DFT results

PET-MAD-S 1.6 (machine-learned potential) gives Ta substituting for W in WReO6 (Fm-3m) (1 in 4) a substitution energy of -1.8 eV. DFT-LDA gives the (110) surface of zinc-blende NbN (F-43m) (10.1 Å film) a density of states within about 0.2 eV of the Fermi level of 0.626 states/eV per atom. DFT-LDA predicts that the (10-10) face of wurtzite cadmium selenide (slab thickness = 14.8 Å) has a surface energy of 0.4 J/m2. MACE-MPA-0 (machine-learned potential) gives Li18SbAs5 (P-62m) a volume of 17 Å³/atom. DFT (PBE) predicts that the (110) face of tetragonal magnesium fluoride (slab thickness = 16.4 Å) has an electron affinity of 2.8 eV. DFT (r2SCAN) predicts that the (100) face of t-hafnia (slab thickness = 7.1 Å) has an electron affinity of 1.8 eV. As measured, HfO2 (phase not stated) has an electron affinity of 2.5 eV. DFT (PBE) predicts that the (11-20) surface of AlZr (P-6m2) (9.2 Å film) has a density of states within about 0.2 eV of the Fermi level of 0.801 states/eV per atom. HSE06@PBE predicts that Ge2SSe (P21/m) has a calculated band gap of 1.4 eV. In the lab, Ge2SSe (alloy, Pnma) shows a band gap of 1.28 eV (optical absorption). DFT-LDA gives the point defect H_i[0] in Si3Ge2Sn (No. 156) (biaxially strained by +1% in the (0001) plane (ordered-cell indices), supercell of 24 atoms) a calculated gap between filled and empty levels of 0.000 eV. DFT (PBE) predicts that Li2GeWO6 (R-3) has an elastic constant C13 of 106.4 GPa, an elastic constant C33 of 316.8 GPa, an elastic constant C44 of 117.8 GPa, a Poisson's ratio (Hill average) of 0.224, a longitudinal speed of sound in a polycrystal of 7.012 km/s and a transverse speed of sound in a polycrystal of 4.180 km/s. LAK gives a sheet of PbSb2Te4 an ionization potential of 5.1 eV. DFT (PBE) gives the point defect V_N[0] (site 3 of 3) in ordered Ta0.4Nb0.6N (No. 187) (40-atom supercell, referenced to the pure elements) a formation energy of 4.3 eV. HSE06+D3(BJ)-ATM gives the (110) face of ordered Sc0.75In0.25N (No. 123) (slab thickness = 4.6 Å) a calculated smallest direct gap of 1.879 eV. DFT (PBE) predicts that the (10-10) face of anti-CdI2-type disilver fluoride (slab thickness = 10.2 Å) has a surface energy of 0.6 J/m2. HSE06+D3(BJ)-ATM predicts that Ti3VO8 (No. 12) has a magnetic moment of 0.1 μB/atom. PBE+D3(BJ) gives an atomically thin sheet of HfVS4 (No. 10) (2-layer) a work function of 5.8 eV. DFT (PBEsol) predicts that Rb2Au2ICl5 (P1) has a hole mass (harmonic mean over directions) of 0.197 m_e and an energy of mixing from RbAuI3 and RbAuCl3 in the C2/m structure of -3.082 meV/atom. PET-OMat-S (machine-learned potential) predicts that Fe2CoAu (Pmmm) has a formation energy of 0.1 eV/atom. DFT (PBE) predicts that an atomically thin sheet of YCl (yttrium monochloride) (remark: doubtful) has a density of states within about 0.4 eV of the Fermi level of 1.084 states/eV per atom. DFT (r2SCAN) gives the (010) surface of LaCu2InO4 (C2/m) (3.6 Å film) a calculated band gap of 2.0 eV. DFT (PBE) predicts that the (111) face of NiSi2 (nickel disilicide) (No. 225) (slab thickness = 18.7 Å) (remark: doubtful: it includes the strain energy of another functional's geometry) has a surface energy of 1.0 J/m2. DFT (r2SCAN) predicts that the point defect Cl_S (site 5 of 6) in HfNbSnS6 (No. 156) (1 out of 24) (remark: doubtful: the average over energy may be far from the value at the Fermi level itself, and can even change the other way) has a density of states within about 0.4 eV of the Fermi level of 0.204 states/eV per atom. DFT (PBE) gives Zn2Al5 (No. 12) (+1.5% biaxial strain in the (001) plane ({311} of the parent cubic lattice)) a density of states within about 0.4 eV of the Fermi level of 0.373 states/eV per atom. DFT (r2SCAN) predicts that Sn3Ge2Si (No. 156) has a density of states within about 0.4 eV of the Fermi level of 0.037 states/eV per atom. RPBE predicts that Sr2LaIn (Fm-3m) has a density of states within about 0.4 eV of the Fermi level of 1.551 states/eV per atom, an elastic constant C11 of 14.31 GPa, an elastic constant C12 of 23.65 GPa, an elastic constant C44 of 17.31 GPa and a highest zone-centre vibration of the computed cell of 98.49 cm⁻¹. DFT-LDA predicts that the (001) face of Co2C (dicobalt carbide) (No. 58) (slab thickness = 5.7 Å) has a work function of 5.5 eV. DFT (PBE) predicts that ordered Sn0.5Si0.5C (No. 122) (remark: without LO-TO splitting) has a highest zone-center phonon of 781 cm-1. PET-MAD-S 1.6 (machine-learned potential) gives AgCu2Sn (No. 59) a shear modulus (Hill average) of 28.00 GPa, a Young's modulus (Hill average) of 76.82 GPa, a Poisson's ratio (Hill average) of 0.372, a longitudinal speed of sound in a polycrystal of 3.829 km/s, a transverse speed of sound in a polycrystal of 1.730 km/s and an elastic Debye temperature of 232.0 K. DFT (PBE) gives the point defect Zr_Hf in HfRh3 (No. 221) (1 out of 8) a density of states within about 0.4 eV of the Fermi level of 0.907 states/eV per atom. DFT (PBEsol) gives the (110) surface of AlN (Fm-3m) (4.3 Å film) an electron affinity of 4.4 eV. Experimentally, AlN (phase not stated) has an electron affinity of 1.9 eV (clean surface, approximate). hybrid DFT (HSE06) gives the (110) face of SrCaPCl (No. 123) (slab thickness = 6.1 Å) an electron affinity of 2.0 eV. DFT (PBEsol) predicts that the point defect B_i[0] in Al5BN6 (No. 146) (48-atom supercell, referenced to the pure elements) has a formation energy of 4.8 eV.